Computed values

Sr₂CaGa₂P₄ (P1), ε = +1.5% along [100], all other strain components zero by HSE06 hybrid DFT => calculated band gap 1.8 eV
Nb₃WAl₂B₂ (P3m1) by DFT (PBEsol) => lowest optical phonon at the zone centre (negative if imaginary) 78.17 cm⁻¹
Hf₂ZrTiN₄ (C2/m) by DFT (PBEsol) => density of states within about 0.2 eV of the Fermi level 0.361 states/eV per atom
BSF (Amm2) by rev-vdW-DF2 (remark: doubtful: two programs disagree under rev-vdW-DF2) => volume 17 Å³/atom
rock-salt RbF (Fm-3m) by DFT (PBEsol) => calculated smallest direct gap 5.729 eV [lab value: band gap 10.3 eV (rock salt, mostly low-temperature values)]
CrAu5 (C2/m) by r2SCAN meta-GGA => density of states within about 0.4 eV of the Fermi level 0.342 states/eV per atom, largest spin moment on one atom 3.894 μB
C₂₈H₂₂O₂S₄ (P2₁/c) by r2SCAN+D3(BJ) => volume 11 Å³/atom [lab value: volume 10.96 Å³/atom (173 K, diffraction)]
Co₅NiTe₈ (F4̄3m) by DFT (PBEsol) => calculated band gap 0.0 eV
LiS (F4̄3m) by DFT (PBEsol) => formation energy -0.3 eV/atom
ordered GeS₀.₅Te₀.₅ (Pmc2₁) by r2SCAN meta-GGA (remark: doubtful: it relaxed to a cell whose proportions differ from the given one's by over 8%) => formation energy -0.1 eV/atom
chalcopyrite AgAlTe₂ by r2SCAN meta-GGA => volume 31 Å³/atom [lab value: volume 29.31 Å³/atom (diffraction)]
InGa₃Al₂N₆ (C222) by DFT (PBEsol) => hole mass (harmonic mean over directions) 0.428 m_e, shear modulus (Hill average) 96.17 GPa, Young's modulus (Hill average) 245.3 GPa, Poisson's ratio (Hill average) 0.276, Vickers hardness (empirical estimate) 14.52 GPa
LaY₃Zn₃Ga (R3̄m), ordered, space group R3̄m, 50% unlike pairs by BEEF-vdW (remark: doubtful: it includes the strain energy of another functional's geometry) => energy relative to the R3m order with 50% unlike pairs -4.650 meV/atom
Ca2PdH4 (I4/mmm) by DFT (PBEsol) => calculated smallest direct gap 0.694 eV
B₇P₄Sb₃ (R3m) by r2SCAN meta-GGA (remark: doubtful: the gap is so narrow that the bands may be inverted) => electron effective mass 0.36 m_e
1T-PtSe₂ (P3̄m1), uniaxial strain ∥ [112̄0]: +1% by rev-vdW-DF2 => volume 21 Å³/atom [lab value: unstrained PtSe2 (P-3m1): volume 20.18 Å³/atom (diffraction)]
LiSbF₆ (Fm3̄m) by SCAN+rVV10 => electron effective mass 1.01 m_e
TaCo2 (Fd-3m), +1.5% biaxial strain in the (001) plane by DFT (PBEsol) => magnetic moment 0.2 μB/atom
CeBr₃ (P6₃/m) by DFT (PBEsol) => magnetic moment 0.2 μB/atom
RhCo₃C (Pm3̄m), cell parameters taken from RhCo₃N by DFT-LDA => magnetic moment 0.9 μB/atom
C10H8I2N2Pt (C2/c), at 1.5 GPa by DFT-LDA (remark: doubtful) => electron effective mass 2.21 m_e
NpCuSbO (P4/nmm) by DFT (PBEsol) => lattice constant a 3.932 Å, lattice constant c 8.821 Å, density 10.68 g/cm³, mean distance to the nearest neighbour 2.435 Å, shortest distance from Cu to its first shell of neighbours 2.580 Å, longest distance from Cu to its first shell of neighbours 2.780 Å
PtIr3Al4 (Im-3m) by HSE06 hybrid DFT (remark: doubtful: the cell is unstable against strain in DFT) => elastic constant C11 172.3 GPa, elastic constant C12 276.3 GPa, elastic constant C44 128.6 GPa
Co₃Ag₄Cu (P2/m), +1.5% (001) biaxial strain, out-of-plane dimension fixed by DFT (PBEsol) => density of states within about 0.2 eV of the Fermi level 0.937 states/eV per atom, spin polarisation near the Fermi level -64.08 %, largest spin moment on one atom 1.786 μB, energy relative to the unstrained cell 6.263 meV/atom, mean in-plane stress, positive in tension 4.671 GPa
Sr2Au3Ag4 (Fmmm), +0.75% uniaxial strain along [001] by r2SCAN meta-GGA => density of states within about 0.2 eV of the Fermi level 0.333 states/eV per atom, energy relative to the unstrained cell 0.358 meV/atom, uniaxial stress, positive in tension 0.575 GPa
V5NiSi2 (P-4m2) by HSE06 hybrid DFT => calculated band gap 0.0 eV
Ag₄In₂Sn (R3̄m) by DFT (PBEsol) => formation energy 0.0 eV/atom
Mg₂HfPb (P4/mmm), [100], [001] shear strain component = +2.25% by r2SCAN meta-GGA => density of states within about 0.2 eV of the Fermi level 0.410 states/eV per atom, mean Fermi velocity 6.416 10⁵ m/s, energy relative to the unstrained cell 1.753 meV/atom, shear stress 1.125 GPa
TiW₃C₂N₂ (P3m1), cell parameters taken from CrW₃C₂N₂ by HSE06 hybrid DFT => magnetic moment 0.1 μB/atom
CaLaGa₄ (F4̄3m) by r2SCAN meta-GGA => density of states within about 0.2 eV of the Fermi level 0.533 states/eV per atom
BSe (R3̄m), at 4 GPa by HSE06+D3 => lattice constant a 3.201 Å, lattice constant c 20.06 Å, density 5.025 g/cm³, mean distance to the nearest neighbour 1.866 Å, shortest distance from Se to its first shell of neighbours 2.059 Å, longest distance from Se to its first shell of neighbours 2.059 Å
MgErCu₂ (Fm3̄m) by PET-OMat-S (machine-learned potential) (remark: not the ground state) => longitudinal speed of sound in a polycrystal 3.662 km/s, transverse speed of sound in a polycrystal 1.716 km/s, elastic Debye temperature 220.1 K